Within r²SCAN, Rb4WRe2O12 in I-42d (remark: without LO-TO splitting) is found to have a top optical phonon of 1006 cm-1. Ho(NO3)3 in P21/c, no. 14 was studied in r²SCAN+D4 (remark: without LO-TO splitting), where its top optical phonon equals 1598 cm-1. When AgCl (Fm-3m) is measured, the highest zone-centre phonon is 105 cm⁻¹ (290 K, far-infrared reflection). Within r²SCAN, TlI-type silver chloride (remark: without LO-TO splitting) is found to have a top optical phonon of 181 cm-1. LiScSe2 in Pmmn, no. 59 was studied in r²SCAN (remark: without LO-TO splitting), where its top optical phonon equals 286 cm-1.